| Compound | Symmetry | System | Functional | Remark | Result | experimental value |
|---|---|---|---|---|---|---|
| Cu2CeSi2 | I4/mmm | - | vdW-DF3-opt2 | - | unit-cell parameter a 4.072 Å; c 9.762 Å | a = 4.1, c = 9.94 Å (ThCr2Si2 type) |
| Li2BeF4 | R-3 | - | B3LYP | - | unit-cell parameter a 13.350 Å; c 8.912 Å | a = 13.19, c = 8.87 Å (H1_3 type) |
| vysotskite (PdS) | P4_2/m | - | DFT (r2SCAN) | - | calculated minimum vertical gap between the valence and conduction bands 0.29 eV | band gap = 1.6 eV (approximate, n-type) |
| BiSeI | Pnma | - | rev-vdW-DF2 | - | ΔEf -0.42 eV/atom | formation enthalpy = -103 kJ/mol, or -0.355 eV per atom (at 298 K, by electromotive force measurements) |
| TaNi3 | P21/m | - | LAK | - | average volume per atom 12.6 A^3/atom | TaNi3 (Pmmn): volume = 12.22 Å³/atom (diffraction) |
| BiPS4 | Ibca | - | r2SCAN0 | - | unit-cell parameter a 11.157 Å; b-axis lattice constant 10.641 Å; c 20.029 Å | a = 10.601, b = 11.112, c = 19.661 Å (diffraction, on the paper's own axes) |
| KH3Se2O6 | Pbcn | - | revPBE+D3 | - | average volume per atom 13.5 A^3/atom | - |
| pyrite-type RhSe2 | - | - | r2SCAN-L | - | average volume per atom 18.8 A^3/atom | volume = 17.84 Å³/atom (diffraction) |
| YbB6 | Pm-3m | - | revTPSS | - | ΔEf -0.43 eV/atom | - |
| hematite (Fe2O3) | - | - | r2SCAN0 | - | calculated minimum vertical gap between the valence and conduction bands 4.91 eV | smallest direct gap = 2.58 eV (corundum, photoelectrochemical spectral response) |
| inverse spinel Fe2NiO4 | Imma | on the r2SCAN+U structure | B3LYP | - | calculated band gap 2.49 eV | - |
| A15 Mo3Ga | Pm-3n | - | revPBE+D3 | - | ΔEf -0.21 eV/atom | formation enthalpy = -66.4 kJ/mol (powder, high-temperature direct synthesis calorimetry) |
| Mo3K2O10 | C2/c | - | revPBE | it relaxed far from the starting structure | high-frequency dielectric constant ε∞ 2.84 | - |
| L12 ScAl3 | Pm-3m | - | r2SCAN+rVV10 | - | rigidity modulus μ of the isotropic aggregate 81.0 GPa; tensile modulus (isotropic) 189 GPa; polycrystalline Poisson's ratio ν 0.169; elastic modulus C11 200 GPa; elastic modulus C12 43.1 GPa; elastic modulus C13 43.1 GPa | shear modulus = 68 GPa, Young's modulus = 166 GPa (L1_2, 298 K), Poisson's ratio = 0.201 |
| AuCu3-type Pd3La | - | - | BEEF-vdW | - | ΔEf -0.83 eV/atom | - |
| pyrite-type NiS2 | - | - | vdW-DF3-opt2 | - | average volume per atom 14.6 A^3/atom | volume = 15.33 Å³/atom (diffraction) |
| rock salt RbCl | - | on the r2SCAN+rVV10 structure | r2SCAN0 | - | calculated minimum vertical gap between the valence and conduction bands 7.39 eV | band gap = 8.5 eV (rock salt, mostly low-temperature values) |
| VGdO4 | I4_1/amd | - | vdW-DF3-opt2 | - | elastic modulus C33 297 GPa; elastic modulus C44 42.9 GPa; elastic modulus C66 13.6 GPa | - |
| α-Cd3P2 | P42/nmc | - | vdW-DF2 | - | average volume per atom 27.1 A^3/atom | Cd3P2 (Pn-3m): volume = 22.25 Å³/atom (diffraction) |
| L12 AlNi3 | - | - | RPBE | - | unit-cell parameter a 3.598 Å | a = 3.57 Å (property table) |
| YbNaP2S6 | P-1 | on the r2SCAN structure | hybrid DFT (HSE06) | - | calculated band gap 1.41 eV | - |
| InHg7S6Cl5 | P-1 | - | vdW-DF3-opt2 | - | calculated band gap 1.41 eV | InHg7S6Cl5 (triclinic): band gap = 2.54 eV |
| CdYb2S4 | Fd-3m | - | hybrid DFT (HSE06) | - | calculated minimum vertical gap between the valence and conduction bands 2.14 eV | band gap = 2.5 eV (spinel) |
| NaCeP2Se6 | P21/c | - | DFT-PBE | - | calculated minimum vertical gap between the valence and conduction bands 0.28 eV | - |
| cubic Mo4GaS8 | - | - | B3LYP | - | ΔEf -0.88 eV/atom | - |
| monoclinic Ga2S3 | Cc | - | DFT-PBEsol | the highest polar mode's | zone-center transverse-optic mode frequency ωTO 393 cm-1 | Ga2S3 (γ, F-43m): zone-centre TO phonon = 9.45 THz (298 K, infrared reflectivity) |
| LiH | Fm-3m | - | optB88-vdW | - | longitudinal sound speed cl 10.6 km s⁻¹; shear wave velocity 7.20 km s⁻¹; Debye temperature 1163 K | longitudinal speed of sound = 10.15 km/s (polycrystal, 298 K, 7Li isotope, Voigt average of single-crystal constants, ultrasound), transverse speed of sound = 6.7 km/s (polycrystal, 298 K, 7Li isotope, shock waves), Debye temperature = 953 K (0 to 300 K, calorimetric, 7LiH, average over temperature range) |
| iseite (Mo3Mn2O8) | - | - | BEEF-vdW | - | average volume per atom 11.8 A^3/atom | volume = 11.50 Å³/atom (diffraction) |
| SnTi2C MAX phase | P6_3/mmc | - | OFR2 | - | unit-cell parameter a 3.155 Å; c 13.642 Å | a = 3.163, c = 13.679 Å (211 MAX phase) |
| C15 Zn2Hf | Fd-3m | - | revPBE | - | spin magnetic moment of Hf 0.48 μB | - |
| cubic CaCsCl3 | - | on the r2SCAN+rVV10 structure | HSE06 with spin-orbit coupling | - | calculated minimum vertical gap between the valence and conduction bands 7.01 eV | - |
| NbN | Fm-3m | - | rVV10 | - | unit-cell parameter a 4.462 Å | a = 4.39 Å (δ, cubic) |